Computed values

Crystal	Symmetry	Theory	Result	measured
orthorhombic Cs5NbO4F2	Amm2, no. 38	r2SCAN+rVV10	electron effective mass m_e* along the b direction 0.53 m_0; electron m* (∥ c) 0.61 m_0; electron effective mass m_e* along the a direction 0.65 m_0	-
orthorhombic Mg2CrN3	Cmc21, no. 36	r²SCAN	electron effective mass m_e* along the b direction 1.1 m_0; electron m* (∥ c) 2.2 m_0; electron effective mass m_e* along the a direction 2.9 m_0	-
monoclinic C18H16O2	P21/c, no. 14	r2SCAN+rVV10	electron effective mass m_e* along the b direction 1.1 m_0; m_e* (7° from [001]) 2.4 m_0; electron effective mass m* along a direction tilted 7° from the reciprocal axis a* 9.0 m_0	-
triclinic NaTi2(P2O7)2	P1, no. 1	r2SCAN+U	electron effective mass m_e* along the a direction 2.7 m_0; electron effective mass perpendicular to the ac plane 39 m_0	-
LiAg2IrF8	P2/m	r2SCAN+rVV10	conduction-band effective mass along the [101] axis 0.80 m_0	-
monoclinic CuIn5S8	C2, no. 5	r²SCAN	electron mass 10° off the [101] direction 0.19 m_0; electron mass 10° off the [10−1] direction 0.20 m_0; electron effective mass m_e* along the b direction 0.22 m_0	CuIn5S8 (alloy, Fd-3m): electron mass 0.2 m_e (fit to temperature-dependent Hall data)
FeBr3	R-3	r2SCAN+U+rVV10	m_e* in the ab plane 3.9 m_0	-
NaEuCu2F8	I422	r²SCAN	m_e* in the ab plane 33 m_0	-
monoclinic C16H12Cu2HgI4N2S	C2/c, no. 15	r2SCAN+rVV10	electron effective mass at 12° from c* 0.49 m_0; electron effective mass m_e* along the b direction 0.63 m_0; electron effective mass along a direction 12° from [100] 1.1 m_0	-
triclinic HgZn2PuO6	P1, no. 1	r²SCAN	electron mass 18° off the [011] direction 4.4 m_0; electron mass 8° off the [1−11] direction 8.7 m_0; electron mass 19° off the [11−1] direction 17 m_0	-
PbY2O5	Pbam	r²SCAN	electron effective mass m_e* along the b direction 0.29 m_0; electron m* (∥ c) 0.31 m_0; electron effective mass m_e* along the a direction 0.45 m_0	-
monoclinic K2CrO3	C2/c, no. 15	r2SCAN+U	m_e* (2° from [001]) 3.8 m_0; electron effective mass m_e* along the b direction 11 m_0	-